Calculated properties

Compound & Space group & System & Theory & Remark & Result & experiment \\
\hline
ordered W0.25Mo0.75S2 & Pmm2, orthorhombic & +1% equibiaxial strain in (010) & PBE+D3(BJ) & doubtful & CBM effective mass 0.72 mₑ & - \\
Sc2O3 & R-3c & - & r2SCAN+rVV10 & - & computed Eg^dir 4.869 eV & Sc2O3 (cubic, Ia-3): band gap = 6.0 eV \\
Nb2Se3 & P21/m, monoclinic & +1.2% axial strain in the [100] direction & GFN1-xTB (tight binding) & - & volume per atom 18.3 Å^3/atom & unstrained Nb2Se3 (P21/m): volume = 20.02 Å³/atom (diffraction) \\
ordered Cd0.5Zn0.5Se0.5Te0.5 & P3m1, trigonal & -1% equibiaxial strain in (0001) & DFT-PBEsol & - & computed bandgap 0.00 eV & - \\
ordered W0.5Mo0.5S1.5Se0.5 & P3m1, trigonal & -4.5% axial strain in the [0001] direction & GFN1-xTB (tight binding) & doubtful: it relaxed to a cell whose proportions differ from the given one's by over 8% & volume per atom 17.1 Å^3/atom & - \\
Na3OI & Pm-3m, cubic & +1.2% equibiaxial strain in (001) & DFT-PBE & without LO-TO splitting & maximum zone-center phonon frequency (no LO-TO splitting) 310 cm⁻¹ & - \\
ordered HgS0.5Se0.5 & Amm2, orthorhombic & - & DFT (LDA) & - & volume per atom 22.3 Å^3/atom & - \\
MoGeSi & P4/mmm & - & MS2 & - & DOS near EF (about ±0.2 eV) 0.110 states/eV per atom & - \\
ScTaO4 & P-4m2, tetragonal & - & DFT-PBE & - & ΔEf -3.05 eV/atom & - \\
CdGa2O4 & Cc, monoclinic & - & DFT (LDA) & doubtful: it includes the strain energy of another functional's geometry & ΔEf -1.72 eV/atom & CdGa2O4 (Fd-3m): formation enthalpy = -324.1 kcal/mol (298 K) \\
hexagonal close-packed Ru & - & +3.38% [0001]/[1-100] shear strain & RPBE & - & DOS near EF (about ±0.2 eV) 0.857 states/eV per atom; Fermi-surface average of vF 6.471 10⁵ m/s; strain energy per atom 8.701 meV atom⁻¹; tangential stress 5.909 GPa & - \\
sphalerite (ZnS) & - & - & PBE+U & - & computed bandgap 2.43 eV & band gap = 3.6 eV (β, 0 K) \\
RuIr3O8 & R-3 & - & DFT-PBE & - & lowest ω_opt(Γ) (< 0 if imaginary) 186.0 cm⁻¹ & - \\
SnSi5C6 & P3m1, trigonal & +1.5% (10-10) biaxial strain, out-of-plane dimension fixed & DFT-r2SCAN & - & strain energy per atom 8.149 meV atom⁻¹; mean in-plane stress σ∥ (positive = tensile) 7.630 GPa & - \\
ordered W0.5Mo0.5N & Pmm2, orthorhombic & - & PET-OMat-S (machine-learned potential) & - & volume per atom 10.3 Å^3/atom & - \\
Cd3Zn3STe5 & Cm, monoclinic & -0.5% equibiaxial strain in (001) & HSE06@PBE & - & computed Eg^dir 1.447 eV & - \\